Calculated properties

hybrid DFT (HSE06) gives triclinic C12H22CoO6 [P-1] a calculated min. direct gap of 3.75 eV.

hybrid DFT (HSE06) predicts that tetragonal Cs2IrBr2F4 [I4/mmm] has a calculated min. direct gap of 1.87 eV.

hybrid DFT (HSE06) gives orthorhombic CuNiF5 [Immm] a calculated min. direct gap of 2.57 eV.

DFT (r2SCAN) predicts that Ca2OsH6 [Fm-3m] has a calculated min. direct gap of 3.10 eV and a bandgap calculated with spin–orbit coupling (SOC) of 2.94 eV.

hybrid DFT (HSE06) predicts that monoclinic C16H17NO2S [P2_1] has a calculated min. direct gap of 4.86 eV and a bandgap calculated with spin–orbit coupling (SOC) of 4.81 eV.

hybrid DFT (HSE06) gives trigonal K2Fe2O(BO3)2 [P321] a calculated min. direct gap of 4.53 eV.

hybrid DFT (HSE06) predicts that monoclinic Sr2NiTeO6 [P2_1/c] has a calculated min. direct gap of 3.83 eV and a bandgap calculated with spin–orbit coupling (SOC) of 3.83 eV. In experiments on Sr2NiTeO6 (C2/m), the band gap is 3.71 eV (powder, 298 K, diffuse reflectance) and the band gap is 3.97 eV (powder, diffuse reflectance).

hybrid DFT (HSE06) gives triclinic C7H13N3 [P-1] a calculated min. direct gap of 5.28 eV and a bandgap calculated with spin–orbit coupling (SOC) of 5.20 eV.

DFT (r2SCAN) gives monoclinic Li3YSc2Se6 [C2/m] a calculated min. direct gap of 2.20 eV.

hybrid DFT (HSE06) gives tetragonal RaCuFeCmO5 [P4mm] a calculated min. direct gap of 2.84 eV.

DFT (r2SCAN) gives monoclinic KCo5Se8 [C2/m] a calculated min. direct gap of 0.52 eV.

r2SCAN+rVV10 predicts that C8H10N2 [P21/c] has a calculated min. direct gap of 6.49 eV.